crystal	space group	observed	theory	result
AlAsO4	P3121	-	r2SCAN+rVV10	calculated least direct gap 5.07 eV
sulfuryl fluoride	#92	-	r2SCAN+rVV10	calculated least direct gap 6.98 eV
BaCaGeS4	#11	-	hybrid DFT (HSE06)	calculated least direct gap 3.64 eV; calculated band gap with spin-orbit coupling 3.43 eV
HfSnO4	P2/c	-	hybrid DFT (HSE06)	calculated least direct gap 5.25 eV; calculated band gap with spin-orbit coupling 5.21 eV
spinel zinc gallate	#227	-	hybrid DFT (HSE06)	calculated least direct gap 4.61 eV; calculated band gap with spin-orbit coupling 4.40 eV
SrTa2Sb2O9	Fmm2	-	DFT (PBEsol)	calculated least direct gap 2.25 eV; calculated band gap with spin-orbit coupling 1.92 eV
Zn2NCl	Pna21	band gap 3.21 eV	hybrid DFT (HSE06)	calculated least direct gap 3.61 eV
sodium trihydrogen selenite	#14	optical gap 4.9 eV (single crystal, 298 K, approximate value, optical absorption edge)	hybrid DFT (HSE06)	calculated least direct gap 5.96 eV; calculated band gap with spin-orbit coupling 5.76 eV